First-principles data

formula, symmetry, system, functional, result, experimental value
YZn3, "Pnma, #62", -, r2SCAN meta-GGA, mean atomic volume 18 Å³/atom, volume = 18.62 Å³/atom (diffraction)
Nb2Mo2MnBeAlSi, Ima2, -, r2SCAN meta-GGA, "maximum local moment m_max 2.90 μ_B; saturation magnetization 0.00 T; magnitude of the spin polarisation P at the Fermi energy 0.00 %; lowest energy among non-FM spin configurations, referenced to FM -39 meV per magnetic atom", -
MgHgSn2As4, "I-4, #82", H interstitial, "the study of a defect (r2SCAN+rVV10, against HSE06's band edges)", "formation energy of the defect with the Fermi level at mid-gap, under growth conditions that favour it 1.03 eV", -
Rb5Sc4O8, "Cmmm, #65", -, r2SCAN+rVV10, formation energy from the elements -2.7 eV atom⁻¹, -